DFT results

With vdW-DF2, we obtain for CuAlSeTe (I212121) an average volume per atom of 27.3 A^3/atom. In experiments on PbCl4 (C2/c) at ambient pressure, the volume is 30.40 Å³/atom (150 K, diffraction). With PBEsol+D3(BJ), we obtain for PbCl4 (C2/c) (at 4.5 GPa) an average volume per atom of 22.5 A^3/atom.